Simulation summary

| crystal | symmetry | case | functional | remark | result | expt. |
|---|---|---|---|---|---|---|
| TiNbCu2 | P2/m | - | DFT-PBEsol | - | minimum nearest-neighbour distance 2.637 angstrom | - |
| wurtzite lithium chloride(10-10) | - | 13.6 Å thick film | DFT (LDA) | - | ionisation energy 7.68 eV | - |
| ordered Ca0.25Sr0.75(1 1 1) | Pm-3m, #221 | 13.6 Å thick film | DFT-PBE | doubtful | near-Fermi-level density of states (DOS, window half-width ≈ 0.2 eV) 1.266 states/eV per atom | - |
| ordered Ge0.25Si0.75(1 0 0) | Pmn2_1, #31 | 5.9-Å-thick slab passivated with hydrogen | HSE06@PBE | - | calculated direct band gap 3.178 eV | - |
| Na2Ta2S5O | I4/mmm | - | DFT (LDA) | - | volume per atom 19.5 A^3/atom | - |
| Ga2AlPAs2(0 1 0) | Imm2, #44 | 6.0 Å thick film | SCAN | - | calculated direct band gap 0.981 eV | - |
| rhombohedral Sb | R-3m | (10-11) surface, 7.2 Å film | optB86b-vdW | doubtful: it includes the strain energy of another functional's geometry | γ_surf 0.46 J/m2 | - |
| Hf3ZrS5Se3 | Cm, #8 | neutral point defect V_Se (site 1 of 3), 24-atom host supercell | PBE+D3(BJ) | doubtful: the moment doesn't fit the electron count, so bands are partly filled on this k-mesh | M_tot per cell 1.435 μB; largest local magnetic moment (spin contribution) 0.129 μB | - |
| Al3Ga2P3As2 | Cm, #8 | neutral point defect Al_Ga (next to 3 As and 1 P), 30-atom host supercell | DFT-PBEsol | - | calculated HOMO-LUMO gap 1.194 eV | - |
| NiAg(11-20) | P-6m2, #187 | 9.6 Å thick film | DFT-PBE | - | mean distance to the closest neighbouring atom 2.513 angstrom; z_max − z_min of the slab's atomic positions 8.635 angstrom; minimum nearest-neighbour distance 2.331 angstrom | - |
| rutile-type ruthenium dioxide | - | point defect P_O, substitution level 1/16 | SevenNet-l3i5 (machine-learned potential) | - | substitution energy 2.54 eV | - |
| CdSnAs2 | R-3m | (11-20) surface, 6.0 Å film | rSCAN | - | E_vac − E_F 4.65 eV | - |
| CdO | F-43m | (110) surface, 14.6 Å film | r2SCAN+D4 | - | electron affinity χ 5.32 eV | - |
| 15R-zinc sulfide(11-20) | - | 5.7 Å thick film | DFT-r2SCAN | doubtful: it includes the strain energy of another functional's geometry | γ_surf 0.57 J/m2 | - |
| Ba4HgCdSn2(10-10) | R-3m, #166 | 8.7 Å thick film | DFT-PBEsol | - | calculated band gap E_g 0.00 eV | - |
| LaRhAs | I4_1md, #109 | - | DFT-PBEsol | - | near-Fermi-level density of states (DOS, window half-width ≈ 0.4 eV) 0.583 states/eV per atom | - |
| Mg4Zn3O7 | C2/m, #12 | neutral point defect V_Zn (site 2 of 2), relative to the pure elements, supercell of 56 atoms | DFT-r2SCAN | - | formation energy E_f 4.67 eV | - |
| Sc2AlGaN4 | Cm, #8 | - | DFT (LDA) | - | hole effective mass (harmonic mean over directions) 0.445 m_0 | - |
| ZrTi3S7O | Cm, #8 | - | DFT-PBEsol | - | hole effective mass (harmonic mean over directions) 1.309 m_0 | - |
| LiMgF3 | Cmcm, #63 | - | PBEsol+D3(BJ) | - | average electron effective mass 0.61 m_0 | - |
| Na6LiAgS4 | P-1, #2 | neutral point defect V_S (next to 1 Li), relative to the pure elements, supercell of 24 atoms | rev-vdW-DF2 | doubtful: it includes the strain energy of another functional's geometry | formation energy E_f 4.25 eV | - |
| Si7Ge | P-43m | - | DFT (LDA) | - | v_t (polycrystal) 4.774 km s⁻¹; elastic Debye temperature θ_D 581.3 K | - |
| FeNiSi2 | P2_1, #4 | - | PET-OMat-S (machine-learned potential) | - | formation energy from the elements -0.53 eV per atom | - |
| gamma′-Cu3Al(1 0 0) | - | 8.5 Å thick film | EAM (force field) | - | γ_surf 1.42 J/m2 | - |
| MgSiN2 (magnesium silicon nitride) | P3m1, #156 | (11-20) surface, 9.3 Å thick film | DFT-PBEsol | - | mean distance to the closest neighbouring atom 1.767 angstrom; z_max − z_min of the slab's atomic positions 8.371 angstrom; minimum nearest-neighbour distance 1.630 angstrom | - |
| CoAl (cobalt aluminide) | R-3m, #166 | (10-10) surface, 4.6 Å thick film | DFT-PBEsol | - | γ_surf 1.76 J/m2 | - |
| ZnSiN2 | R3m | - | PBE+D3(BJ) | - | incompressibility 180 GPa | - |
| chalcopyrite copper indium diselenide(1 1 0) | I-42d, #122 | 6.1 Å thick film | PBE+D3(BJ) | - | electron affinity χ 4.45 eV | CuInSe2 (I-42d): electron affinity 4.58 eV |
| wurtzite indium nitride(10-10) | P6_3mc, #186 | 12.2 Å thick film | DFT (LDA) | - | calculated direct band gap 0.220 eV | bulk InN (P63mc): band gap 0.7 eV (photoluminescence) |
| δ-HAlO2 | Pmn2_1, #31 | neutral point defect V_H, relative to the pure elements, supercell of 32 atoms | SevenNet-l3i5 (machine-learned potential) | - | formation energy E_f 2.59 eV | - |
| GeSi2O6 | C2 | In substituting for Ge, 1 in 4 | DFT-r2SCAN | - | M_tot per cell 1 μB; largest local magnetic moment (spin contribution) 0.140 μB | - |
| ordered Sn0.2Si0.8C | P3m1, #156 | point defect Al_Sn, substitution level 1/4 | PET-MAD-S 1.6 (machine-learned potential) | - | substitution energy -2.36 eV | - |